## chalcopyrite ZnSnSb$_{2}$
HSE06 results
average volume per atom: 31.7 Å³ per atom

## Sm3Rh8Sn4 [Fm-3m]
r2SCAN results
average volume per atom: 18.6 Å³ per atom

## ordered Mn$_{5}$Sn$_{1.5}$Ge$_{1.5}$ [P$\bar{6}$2m]
r2SCAN results
average volume per atom: 16.0 Å³ per atom

## wurtz-stannite AgCd$_{2}$GaS$_{4}$
HSE06+D3 results
average volume per atom: 22.7 Å³ per atom
experimental value: volume = 23.30 Å³/atom (293 K, diffraction)